Simulation summary

Within DFT (r2SCAN), Rb2CdGeS4 [I-4] is found to have a computed E$_g$ (direct) of 2.695 eV. PNO2F6 [C2/m] (at 3 GPa) was studied in r2SCAN+D3(BJ), where its computed E$_g$ (direct) equals 4.406 eV. Within hybrid DFT (HSE06), CdFr$_2$Te$_2$ [#72] (with the lattice vectors of Fr$_2$ZnTe$_2$) is found to have a computed E$_g$ (direct) of 2.605 eV. Within hybrid DFT (HSE06), K2Ag2ThS4 [C2/m] (+0.8% uniaxial strain along [100]) is found to have a computed E$_g$ (direct) of 2.436 eV, a strain-induced change in total energy of 0.348 meV per atom and a uniaxial normal stress (compression negative) of 0.544 GPa. Within DD-RSH-CAM, BeZnGe2As4 [I-4] is found to have a computed E$_g$ (direct) of 1.557 eV. Within HSEsol, AlGa$_2$P$_2$Sb [#119] (under an applied pressure of 1.5 GPa) is found to have a computed E$_g$ (direct) of 1.253 eV. Within hybrid DFT (HSE06), TiZr$_2$HfO$_8$ [#6] ((001)-plane biaxial strain: +3%) is found to have a computed E$_g$ (direct) of 5.159 eV. Within rVV10, SnPb$_5$S$_5$Te [#156] (remark: doubtful: the gap is so narrow that the bands may be crossed or inverted) is found to have a computed E$_g$ (direct) of 0.559 eV. Cu$_2$SrSe$_2$ [#164] was studied in hybrid DFT (HSE06), where its computed E$_g$ (direct) equals 1.659 eV and its harmonic average of the effective mass of holes over crystal directions equals 0.318 m0. Within HSEsol, Sc3GaAlN5 [R3m] is found to have a computed E$_g$ (direct) of 3.632 eV. Ca2AlTaO6 [Fm-3m] was studied in Hartree-Fock, where its computed E$_g$ (direct) equals 13.80 eV. RbKAuSb [P21/m] was studied in hybrid DFT (HSE06), where its computed E$_g$ (direct) equals 1.495 eV. CdCu2GeTeSe3 [Cm] (on the lattice of MgCu2GeTeSe3) was studied in hybrid DFT (HSE06), where its computed E$_g$ (direct) equals 0.866 eV. Within WC, PbCaTe$_2$ [#123] (with the lattice vectors of CaSnTe$_2$) is found to have a computed E$_g$ (direct) of 0.946 eV. Within HISS, Sc$_2$PbGeO$_6$ [#146] is found to have a computed E$_g$ (direct) of 4.153 eV and a harmonic average of the effective mass of holes over crystal directions of 2.283 m0. Within HSE12s, Al$_3$PSb$_2$ [#119] is found to have a computed E$_g$ (direct) of 1.446 eV. Within AM05, Nb$_2$S$_5$ [#43] is found to have a computed E$_g$ (direct) of 0.864 eV. Within hybrid DFT (HSE06), TlRbTeSe$_4$ [#8] is found to have a computed E$_g$ (direct) of 1.592 eV. In experiments on unstrained InCuSr2O3S (P4/nmm), the band gap is 2.29 eV (powder, diffuse reflectance). Within hybrid DFT (HSE06), InCuSr$_2$O$_3$S [#129] ((001)-plane biaxial strain: -0.8%) is found to have a computed E$_g$ (direct) of 2.026 eV, a strain-induced change in total energy of 1.240 meV per atom and an avg. in-plane stress (+ = tension) of -1.545 GPa. Within DD-RSH-CAM, InTlSeCl$_6$ [#82] (uniaxial [001] strain of -2.4%) is found to have a computed E$_g$ (direct) of 3.769 eV. Within hybrid DFT (HSE06), Cu2CaSiS4 [I-42m] is found to have a computed E$_g$ (direct) of 3.302 eV. Measurements on Bi2GeO5 (orthorhombic, Cmc21) find an optical gap of 3.35 eV (powder, nanostructure, from absorption edge near 370 nm, nanosheet microflowers, UV-vis diffuse reflectance). Within HISS, Bi2GeO5 [Cmc21] (+1% biaxial strain in the (001) plane) is found to have a computed E$_g$ (direct) of 4.499 eV. Within DD-RSH-CAM, Li$_2$GeMoN$_4$ [#82] ((001)-plane biaxial strain: -1%) is found to have a computed E$_g$ (direct) of 3.528 eV. Within rev-vdW-DF2, Al$_6$Fe$_3$Ti$_2$Hf [#44] (with the lattice vectors of HfTi$_2$Ru$_3$Al$_6$) is found to have a computed E$_g$ (direct) of 0.474 eV. SiGe [#25] was studied in evGW0@PBEsol, where its computed E$_g$ (direct) equals 1.032 eV. Zn$_3$CdSSe$_3$ [#156] (with the lattice vectors of MgZn$_3$SSe$_3$) was studied in DFT-PBEsol, where its computed E$_g$ (direct) equals 0.859 eV. Within revTPSS, AlIn$_2$ScN$_4$ [#65] (uniaxial [001] strain of -2%) is found to have a computed E$_g$ (direct) of 1.169 eV. HfMo2O8 [P-3m1] (-2.4% biaxial strain in the (0001) plane) was studied in HSE06+D3, where its computed E$_g$ (direct) equals 4.927 eV, its strain-induced change in total energy equals 8.002 meV per atom and its avg. in-plane stress (+ = tension) equals -3.212 GPa. Within r2SCAN0, Bi$_4$Mg$_5$Sr [#164] is found to have a computed E$_g$ (direct) of 1.568 eV. Within DFT (r2SCAN), RbGeAs [#156] is found to have a computed E$_g$ (direct) of 0.482 eV. Within DD-RSH-CAM, ZrPbO$_3$ [#11] (under an applied pressure of 16 GPa) is found to have a computed E$_g$ (direct) of 4.407 eV. Within HSE06+D3(BJ), GaIn$_3$Se$_4$ [#160] (under uniaxial strain of +1.6% in the [11-20] direction, other dimensions fixed) is found to have a computed E$_g$ (direct) of 0.969 eV, a strain-induced change in total energy of 1.699 meV per atom and a uniaxial normal stress (compression negative) of 1.244 GPa.